Computed values

AgSCO3F3 (R-3)
functional: r2SCAN+D3(BJ)
volume: 14.1 A^3/atom
measured: volume 14.78 Å³/atom (100 K, diffraction)

Sc2RhPd intermetallic (P4/mmm)
functional: LDA
volume: 16.3 A^3/atom

Mg2CuGaTe4 (magnesium copper gallium telluride) (I-42m)
functional: MS2
volume: 30.0 A^3/atom

MgLaSn intermetallic (P63/mmc)
functional: OFR2
volume: 26.9 A^3/atom